crystal & space group & theory & remark & result & observed \\
\hline
trigonal Fe$_2$Ni$_9$Sb & P$\bar{3}$m1, #164 & r²SCAN & - & maximum on-site magnetic moment 3.26 Bohr magnetons; volume magnetization μ$_{0M}$ 0.98 T; abs((N_↑ − N_↓)/(N_↑ + N_↓)) at E$_F$ 51 %; ferromagnetic stabilization energy relative to the lowest competing magnetic order 17 meV per magnetic atom & - \\
cubic Cu$_3$Mn$_4$O$_{12}$Sr & Im$\bar{3}$, #204 & r2SCAN+U & the magnetic order is undecided & maximum on-site magnetic moment 2.62 Bohr magnetons; volume magnetization μ$_{0M}$ 0.55 T; abs((N_↑ − N_↓)/(N_↑ + N_↓)) at E$_F$ 9 %; ferromagnetic stabilization energy relative to the lowest competing magnetic order -51 meV per magnetic atom & - \\
MnIrCl6 & C2 & r²SCAN & the magnetic order is undecided & maximum on-site magnetic moment 3.92 Bohr magnetons; volume magnetization μ$_{0M}$ 0.24 T; ferromagnetic stabilization energy relative to the lowest competing magnetic order 1 meV per magnetic atom & - \\
hexagonal FeGe & P6/mmm & r2SCAN+rVV10 & the magnetic order is undecided & maximum on-site magnetic moment 2.29 Bohr magnetons; volume magnetization μ$_{0M}$ 0.00 T; abs((N_↑ − N_↓)/(N_↑ + N_↓)) at E$_F$ 0.00 %; ferromagnetic stabilization energy relative to the lowest competing magnetic order -2 meV per magnetic atom & ordered moment = 1.6 μB (single crystal, for Fe, 4.2 K, single-crystal neutron diffraction); FeGe (B20, P213): saturation moment per atom = 0.5 μB (bulk, field-saturated helimagnet) \\
Ag6ScF12 & R-3 & r²SCAN & the magnetic order is undecided & maximum on-site magnetic moment 0.32 Bohr magnetons; volume magnetization μ$_{0M}$ 0.12 T; ferromagnetic stabilization energy relative to the lowest competing magnetic order 4 meV per magnetic atom & - \\
D03 AlFe$_3$ & - & r²SCAN & - & maximum on-site magnetic moment 2.64 Bohr magnetons; volume magnetization μ$_{0M}$ 1.79 T; abs((N_↑ − N_↓)/(N_↑ + N_↓)) at E$_F$ 70 %; ferromagnetic stabilization energy relative to the lowest competing magnetic order 120 meV per magnetic atom & ordered moment = 1.46 μB (D03, for Fe, Fe1 site), saturation magnetisation = 1.1 T (293 K) \\
9R-BaMnO3 & R-3m & r2SCAN+U & - & maximum on-site magnetic moment 2.57 Bohr magnetons; volume magnetization μ$_{0M}$ 0.00 T; ferromagnetic stabilization energy relative to the lowest competing magnetic order -64 meV per magnetic atom & BaMnO3 (hexagonal, P63/mmc): ordered moment = 3 μB (for Mn, 1.8 K) \\
Sr6MnSc(BO3)6 & P-1 & r2SCAN+U & the magnetic order is undecided & maximum on-site magnetic moment 3.38 Bohr magnetons; volume magnetization μ$_{0M}$ 0.12 T; ferromagnetic stabilization energy relative to the lowest competing magnetic order 0.0 meV per magnetic atom & - \\
Gd2TiO5 & Pnma & r²SCAN & the magnetic order is undecided & maximum on-site magnetic moment 6.87 Bohr magnetons; volume magnetization μ$_{0M}$ 0.00 T; ferromagnetic stabilization energy relative to the lowest competing magnetic order -3 meV per magnetic atom & - \\
orthorhombic Fe$_5$Ga$_3$ & Cmmm, #65 & r²SCAN & - & maximum on-site magnetic moment 2.78 Bohr magnetons; volume magnetization μ$_{0M}$ 1.50 T; abs((N_↑ − N_↓)/(N_↑ + N_↓)) at E$_F$ 12 %; ferromagnetic stabilization energy relative to the lowest competing magnetic order 73 meV per magnetic atom & - \\
monoclinic La$_2$NiO$_6$Zr & P2$_1$/c, #14 & r2SCAN+U & - & maximum on-site magnetic moment 1.71 Bohr magnetons; volume magnetization μ$_{0M}$ 0.00 T; ferromagnetic stabilization energy relative to the lowest competing magnetic order -4 meV per magnetic atom & - \\
triclinic BiMoO$_4$ & P$\bar{1}$, #2 & r²SCAN & - & maximum on-site magnetic moment 0.43 Bohr magnetons; volume magnetization μ$_{0M}$ 0.00 T; ferromagnetic stabilization energy relative to the lowest competing magnetic order -8 meV per magnetic atom & - \\